We ran r2SCAN+U on monoclinic Mg₃O₆Ti₂ (space group C2/m) and found that its theoretical E_gap is 1.0 eV.
When La3CuO5 (space group P21/m) is calculated with r2SCAN+rVV10, the E_f is -3.2 eV atom⁻¹.
We ran r2SCAN+rVV10 on rhombohedral Ga₇Te₁₀ (space group R32) and found that its average volume per atom is 31 Å3/atom. In the lab, it shows a volume of 31.10 Å³/atom (diffraction).
When rhombohedral perovskite CoLaO₃ is calculated with r2SCAN+U, the ρ is 7.32 g/cm^3 and the energy relative to competing phases is -27 meV per atom. As measured, it has a density of 7280 kg/m³ (298 K, theoretical density from lattice constants).
We ran r²SCAN on orthorhombic Ba₆Ni₃O₁₁ (space group Immm) and found that its occupied O p-band center is -1.98 eV.
We ran r²SCAN on the monoclinic C₂Ca₂O₆(1 1 1) surface (space group C2/m) and found that its surface formation energy is 0.3 J/m^2. Measurements on C2Ca2O6 (R-3c) find a surface energy of 0.23 J/m² (single crystal, solid-vapour).
When NaFeAs (space group P4/nmm) is calculated with the RPA on a second structure type (on r2SCAN's orbitals), the RPA energy difference (half-Heusler minus reference structure) is 410 meV per atom and the absolute RPA energy difference from the half-Heusler structure is 410 meV per atom.
When Ti2TcO6 (space group P-31m) is calculated with r²SCAN, the maximum local magnetic moment is 1.67 μ_B, the magnetization is 0.00 T and the energetic preference for ferromagnetism over the lowest-lying alternative ordering is -50 meV per magnetic atom.